Na2WOCl5 in I4mm by MACE-MPA-0 (machine-learned potential) → lowest optical phonon at the zone centre (negative if imaginary) -59.85 cm⁻¹
KNa2POS3 in Cm, +4.5% biaxial strain in the (001) plane, other dimensions held by HSE06 → computed smallest direct gap 4.398 eV
cubic AlCsH6NaRb in F-43m, under biaxial strain of +0.5% in the (001) plane by r²SCAN → volume 15.1 Å³ per atom
tetragonal Au3Cu in I4/mmm, under biaxial strain of +2.4% in the (100) plane by optB88-vdW → volume 16.7 Å³ per atom [measured: unstrained Au3Cu (Pm-3m): volume 17.07 Å³/atom (diffraction)]
CsOsF6 in R-3m, on the lattice of FrOsF6 by RS-DDH → largest spin moment on one atom 2.424 μB
tetragonal Cd5STe4 in I-4 by r²SCAN (remark: doubtful) → mean electronic relative permittivity 7.212, long-wavelength refractive index (mean over directions) 2.686
monoclinic AlGa2InP4 in Cm by r²SCAN → formation energy -0.34 eV per atom
trigonal Hf2N5TaW2 in P3m1 by PBEsol → elastic constant C33 722.3 GPa, elastic constant C44 165.3 GPa, Poisson's ratio (Hill average) 0.251, longitudinal speed of sound in a polycrystal 6.251 km/s, transverse speed of sound in a polycrystal 3.607 km/s, elastic Debye temperature 539.8 K
rhombohedral CsIO6Sr2 in R-3 by r²SCAN (remark: without LO-TO splitting) → highest zone-center phonon frequency 716 cm⁻¹
orthorhombic CSi7 in Pmm2, uniaxially strained by +1.2% along [010] by GFN1-xTB (tight binding) → computed band gap 0.00 eV
Cd2Zn2S3Se in Pmm2 by r²SCAN → hole mass (harmonic mean over directions) 0.373 m_e
trigonal AlAsInP in P3m1 by PBEsol → lowest optical phonon at the zone centre (negative if imaginary) 40.95 cm⁻¹
monoclinic Cu3Ga2 in C2/m by PBEsol → density of states within about 0.2 eV of the Fermi level 0.270 states/eV per atom, shear modulus (Hill average) 40.84 GPa, Young's modulus (Hill average) 110.9 GPa, Drude plasma energy (mean over directions) 8.296 eV, resistivity times mean free path, ρλ (mean over directions) 8.204 10⁻¹⁶ Ω m², Poisson's ratio (Hill average) 0.357
orthorhombic Co2PbSn3 in Fmm2 by HISS+SOC → computed band gap 0.00 eV
orthorhombic Al4As3Ga2P3 in Pmm2 by PET-OMAD-S+D3(BJ) (machine-learned potential) → shear modulus (Hill average) 39.24 GPa, Young's modulus (Hill average) 100.9 GPa, Poisson's ratio (Hill average) 0.286, Vickers hardness (empirical estimate) 5.925 GPa, longitudinal speed of sound in a polycrystal 5.929 km/s, transverse speed of sound in a polycrystal 3.244 km/s
wurtzite AlAs in P63mc, -2.4% uniaxial strain along [0001] by HSE06 → computed band gap 2.26 eV [measured: unstrained AlAs (F-43m): band gap 2.16 eV (298 K)]
rhombohedral CaO6Sc2Ti in R3 by PBEsol → elastic Debye temperature 634.6 K
tetragonal Be4CdTe5 in I-4m2 by TM → formation energy -0.30 eV per atom
orthorhombic As2Cr in Pnnm by PBEsol (remark: not the ground state) → bulk modulus 118 GPa
trigonal Cu2MgPd3 in P-3m1 by HSE06 → volume 14.5 Å³ per atom
monoclinic Ag2Co3Sn in C2/m by r²SCAN (remark: without LO-TO splitting) → highest zone-center phonon frequency 225 cm⁻¹
orthorhombic Ag2CaGeS4 in I222, ε = +1.5% along [100], all other strain components zero by HSE06 → lowest optical phonon at the zone centre (negative if imaginary) 36.18 cm⁻¹
rhombohedral O6SiSnZn2 in R3 by r²SCAN+D3(BJ)-ATM → formation energy -2.03 eV per atom
tetragonal Cd2GeSe4 in I-42m, under biaxial strain of +2.4% in the (001) plane by LDA → computed smallest direct gap 1.279 eV